| Formula | Symmetry | Case | Functional | Remark | Average volume per atom [Å³/atom] | measured |
|---|---|---|---|---|---|---|
| Rb2LaBiS4 | P2/m | - | vdW-DF3-opt1 | - | 29 | - |
| ordered TiGa0.5Al1.5 | R-3m | - | HSE06 hybrid DFT | - | 16 | - |
| La3YS6 | P3m1 | (11-20) biaxial strain, ε = -1% | r2SCAN meta-GGA | - | 26 | - |
| ordered W0.5Mo0.5S2 | Cm | - | HSE06+D3(BJ) | - | 17 | - |
| Cu2GeS3 | P31m | - | PET-MAD-S 1.6 (machine-learned potential) | - | 18 | - |
| AgMnInS3 | P1 | (001) biaxial strain, ε = -1% | Hartree-Fock | - | 27 | - |
| CaFeOTe | P21/m | - | DFT (PBEsol) | - | 19 | - |
| AgCu2Al4 | Cmmm | - | HSE06 hybrid DFT | - | 15 | - |
| hexagonal Ni3Sn | - | - | SevenNet-l3i5 (machine-learned potential) | - | 13 | volume = 12.89 Å³/atom (diffraction) |
| Ag3SO4F | P-43m | uniaxial strain ε = -3% along [110] | r2SCAN meta-GGA | - | 14 | - |
| Cu2ZnSnO4 | C2/m | - | r2SCAN+D3(BJ) | - | 12 | - |
| Zr4VWN6 | C2/m | - | r2SCAN+rVV10 | not the ground state | 11 | - |
| Ba2SSe | R3m | - | DFT (PBEsol) | - | 33 | - |
| Y2CuAu | Fm-3m | - | HSE06 hybrid DFT | - | 22 | - |
| IrPdCuAl | F-43m | - | r2SCAN meta-GGA | - | 13 | - |
| zinc blende BAs | - | - | AM05 | - | 14 | volume = 13.63 Å³/atom (diffraction) |